Calculated properties

K4CdP2 (space group R-3m), -1.6% uniaxial strain along [11-20] by SevenNet-l3i5 (machine-learned potential) => V/N 36.4 Å³ per atom
WMoS₂Se₂ (space group P6̄m2), under 8 GPa by SevenNet-l3i5+D3(BJ) (machine-learned potential) => V/N 16.9 Å³ per atom
tetragonal PbTiO3 (space group P4mm), -1% biaxial strain in the (110) plane by PET-OMat-S (machine-learned potential) (remark: doubtful: it relaxed to a cell whose proportions differ from the given one's by over 8%) => V/N 13.8 Å³ per atom; vs expt.: unstrained PbTiO3 (P4mm): volume 12.68 Å³/atom (298 K, diffraction)
Ni2MnGa (space group Fm-3m) by DFT-PBE => V/N 12.2 Å³ per atom
CoPtPd2Si4 (space group Pm), +2% uniaxial strain along [010] by PET-OMat-S (machine-learned potential) => V/N 14.3 Å³ per atom
L12 PdNi₃ by MACE-MPA-0 (machine-learned potential) => V/N 12.1 Å³ per atom
Ga3As2Sb (space group P3m1) by DFT-PBEsol => V/N 24.6 Å³ per atom
ordered MgS₀.₅Se₀.₅ (space group R3̄m) by DFT-PBEsol => V/N 18.8 Å³ per atom
trigonal elemental selenium by PBEsol+D3(BJ) => V/N 22.3 Å³ per atom; vs expt.: volume 26.10 Å³/atom (diffraction)
BiCoS₃ (space group P4mm), +1% axial strain in the [001] direction by DFT (LDA) => V/N 18.9 Å³ per atom
TiAl (space group Pmm2) by EAM (force field) (remark: doubtful: it relaxed to a cell whose proportions differ from the given one's by over 8%) => V/N 16.7 Å³ per atom
ordered Cd₀.₅Zn₀.₅O (space group P4̄m2), (001) biaxial strain, ε = -1.2% by DFT-PBEsol => V/N 13.8 Å³ per atom
CuZrWO6 (space group P42nm), +1% biaxial strain in the (110) plane by DFT-PBEsol => V/N 11.6 Å³ per atom
orthorhombic cadmium metatitanate (space group Pnma) by DFT-PBEsol => V/N 10.9 Å³ per atom; vs expt.: CdTiO3 (Pna21): volume 11.03 Å³/atom (diffraction)
thorium dodecaboride (ThB₁₂) (space group Fm3̄m) by vdW-DF-cx => V/N 8.4 Å³ per atom
face-centered cubic palladium, (001) biaxial strain, ε = -3% by MACE-MPA-0 (machine-learned potential) => V/N 15.2 Å³ per atom; vs expt.: unstrained Pd (Fm-3m): volume 14.71 Å³/atom (diffraction)